formula, space group, system, experiment, theory, remark, result
Hg2CdZnS4, I-42m, "temperature: 300, mass of: Cd, mass: 200.6", -, "Boltzmann equation in r2SCAN+rVV10, with Cd's mass set to 200.6", -, "share of the lattice thermal conductivity that is tunnelling between modes at 300 K by the Boltzmann equation in r2SCAN, with one element's mass changed 17.65 %; share of the heat-carrying phonons' scattering that is by four-phonon collisions at 300 K by the Boltzmann equation in r2SCAN, with one element's mass changed 42.5 %; free path beyond which half of the heat is carried at 300 K by the Boltzmann equation in r2SCAN, with one element's mass changed 5.9 nm; lattice thermal conductivity along a at 300 K by the Boltzmann equation in r2SCAN, with one element's mass changed 0.81 W/(m K); lattice thermal conductivity along b at 300 K by the Boltzmann equation in r2SCAN, with one element's mass changed 0.81 W/(m K); lattice thermal conductivity along c at 300 K by the Boltzmann equation in r2SCAN, with one element's mass changed 0.57 W/(m K)"
NdCr(BO3)2, "R-3, No. 148", -, -, r²SCAN, -, density 4.84 g/cm³; energy above competing phases 25 meV/atom
Ca6Pd3PtO12, "P-1, No. 2", -, -, "r2SCAN with the gap of HSE06, with independent particles", -, film's extinction coefficient k at 193 nm 1.07; film's refractive index n at 193 nm 2.50
MgAlSiP3, "C222_1, No. 20", -, -, r²SCAN, -, magnetic moment 0.00 μB per atom
LaMnBiO, "P4/nmm, No. 129", -, -, HSE, -, largest atomic moment 4.42 μB; magnetisation 0.00 T
NiZnAl4, "P4/mcc, No. 124", -, -, r²SCAN, -, density 4.37 g/cm³; energy above competing phases 48 meV/atom; cohesive energy 3.64 eV/atom; states at Fermi level 0.32 per eV per atom
SrB2O4, Pbca, -, -, r²SCAN, -, static dielectric constant 6.4
NiCu3Ga4Al4, "P-43m, No. 215", -, -, r²SCAN, -, formation energy -0.24 eV per atom
Cs2NiTe2(111), "Cmmm, No. 65", NSP calculation, -, r2SCAN+rVV10, -, surface energy 0.41 J/m²
NbMoN, "P4/nmm, No. 129", -, -, r²SCAN, -, formation energy -0.90 eV per atom
hafnium pentatelluride, "Pmmn, No. 59", -, HfTe5 (Cmcm): volume 32.95 Å³/atom (diffraction), vdW-DF3-opt2, -, volume 34.5 Å³ per atom
K2HfTe2Cl, "P6_3/mmc, No. 194", -, -, r2SCAN+rVV10, -, volume 30.2 Å³ per atom
MgBe2O3, "Imm2, No. 44", -, -, r²SCAN, -, density 3.02 g/cm³; energy above competing phases 134 meV/atom; cohesive energy 5.81 eV/atom
Ta3Sn, "Pm-3n, No. 223", -, -, r²SCAN, -, shear modulus 38 GPa; Young's modulus 106 GPa
NiHf3Se6(0001), "P6_3cm, No. 185", NSP calculation, -, r2SCAN+rVV10, may be polar, surface energy 0.27 J/m²
VSi2, F222, spin-orbit: if heavy, -, r²SCAN, -, "logarithmic mean energy of the phonons that couple 33.9 meV; London penetration depth without defects in r2SCAN, with any correction for spin-orbit coupling 104 nm; coherence length without defects in r2SCAN, with any correction for spin-orbit coupling 1941 nm; product of λ and the phonons' mean square energy in r2SCAN, with any correction for spin-orbit coupling 454 meV²"
Ca3B7C13, "Pmm2, No. 25", -, -, r²SCAN, -, magnetic moment 0.00 μB per atom
Ca8YBiS4F14, "P4mm, No. 99", -, -, HSE, -, calculated band gap 1.08 eV
Cs2RbKHf2Mo2N8, P21, (11-1) surface, -, r²SCAN, may be polar, surface energy 1.08 J/m²
FeNiPt(110), "Imm2, No. 44", -, -, r²SCAN, -, surface energy 1.93 J/m²
Mg2Hg, "P4/nmm, No. 129", -, -, revTPSS, -, density 6.31 g/cm³; states at Fermi level 0.44 per eV per atom
Na2PdP2(110), "Cmcm, No. 63", -, -, r2SCAN+rVV10, -, ionization energy 2.53 eV
GaSiAs, "P2_12_12_1, No. 19", -, -, r2SCANh, -, static dielectric constant 19.4
RuBe2Si, P4/mmm, -, -, GGA-PBEsol, -, volume 10.6 Å³ per atom
PtBe2, "Fddd, No. 70", -, -, r²SCAN, -, volume 10.4 Å³ per atom
BaZn3GeN4(100), "Cm, No. 8", -, -, r²SCAN, may be polar, surface energy 0.93 J/m²
MoO(SO4), P4/n, temperature: 300, -, Boltzmann equation in the hybrid HSE06, -, "mean width of the phonons, as a share of their frequency, in HSE06 at 300 K 1.3 %; share of the lattice thermal conductivity that is tunnelling between modes at 300 K by the Boltzmann equation in HSE06 2.63 %"
Ti5ZnB3N2, "Cmcm, No. 63", -, -, GGA-PBEsol, -, density 5.39 g/cm³; energy above competing phases 59 meV/atom; states at Fermi level 0.33 per eV per atom
HfI2, "P6_3/mmc, No. 194", "temperature: 600, bands: hse06, carriers: holes, doping: 19", -, r2SCAN's bands fitted to HSE06's (with spin-orbit coupling), -, "band gap of the bands used, in HSE06 with spin-orbit coupling 0.67 eV"
Lu2SbTe, "R-3m, No. 166", -, -, r2SCAN+rVV10, -, density 9.10 g/cm³; energy above competing phases 3 meV/atom; cohesive energy 4.92 eV/atom; states at Fermi level 0.36 per eV per atom
InZrI3, "P-31m, No. 162", -, -, r2SCAN+rVV10, -, formation energy -0.76 eV per atom
B4As3P, "P-43m, No. 215", -, -, HSE, -, magnetic moment 0.00 μB per atom